Crystal; Symmetry; Case; Functional; Volume [Å³ per atom]; observed
beta-H2CoO2; -; +0.8% isotropic strain within the (0001) plane; rev-vdW-DF2; 7.8; -
GaInAsSb; No. 156; -; DFT-PBEsol; 28.4; -
Bi2OS2; P4/nmm; -; PBE+D3(BJ); 21.6; -
Nb4As3P; Cm; -; DFT-PBEsol; 16.7; -
NbVO5; Cm; -; PET-OMat-S+D3(BJ) (machine-learned potential); 13.5; -
KAg2AsO4; No. 121; -; DFT-PBE; 16.2; volume 15.42 Å³/atom (293 K, diffraction)
CuAu-I ordered InGaAs2; No. 115; -0.8% isotropic strain within the (001) plane; DFT (r2SCAN); 25.3; -
Cs3Cl2Br; No. 187; -; DFT-PBE; 46.1; -